Calculated properties

Calculations on As4Th3 in I-43d with HSE yield a cell length a of 8.854 Å. Measurements on it find a = 8.85 Å (Th3P4 type).

With MACE-MPA-0 (machine-learned potential), we obtain for the Be_Si defect in dihafnium silicide in I4/mcm (1 in 8) a ΔE_sub of 1.9 eV.

Calculations on the (11-20) surface of WMo2Ru3 in P-6m2 (5.5 Å film) with GGA-PBEsol yield a surface energy of 3.1 J m-2.

Calculations on Mn3NaO6 in C2/m with SOGGA yield a net magnetization of 0.8 Bohr magnetons per atom.

Calculations on the (100) surface of ordered In0.6Al0.4P in C2 (9.0 Å film) with GGA-PBEsol yield a theoretical Eg^dir of 0.506 eV. In the lab, In0.6Al0.4P (alloy, P63mc) shows a band gap of 2.23 eV (nanostructure, 300 K, photoluminescence).

With GLLB-SC, we obtain for Bi2STeI2 in Pm an average electron effective mass of 0.31 m₀.

Calculations on the V_Bi^{0} defect (site 1 of 2) in Bi2GeTeY4 in P2/m (32-atom cell, from the pure elements) with PET-OMAD-S (machine-learned potential) yield a formation energy E_f of 2.7 eV.

Calculations on the (110) surface of CrGa2Ir in Fm-3m (8.5 Å film) with DFT-LDA (remark: doubtful: it includes the strain energy of another functional's geometry) yield a surface energy of 1.7 J m-2.

With r²SCAN, we obtain for the V_F^{0} defect in potassium tetrafluorobromate in I4/mcm (24-atom cell) a total magnetization of the cell of 1 μ_B and a maximum spin magnetic moment on a single atom of 0.357 μ_B.

With GGA-PBEsol, we obtain for BiSeY in P4/nmm a lowest optical-branch frequency at the BZ center (negative for an imaginary mode) of 35.23 cm⁻¹.

With r²SCAN, we obtain for BiNi2P2Sb in P2_1 a density of electronic states g(E) within roughly 0.4 eV on either side of the Fermi level of 0.366 states/eV per atom.

With r²SCAN, we obtain for the Hf_Ti defect in cubic titanium disulfide in Fd-3m (1 in 16) a cell length a of 9.848 Å, a mean dopant–neighbour distance over the 6 closest atoms of 2.522 Å and a relative variation of the volume per atom of 1.022 %.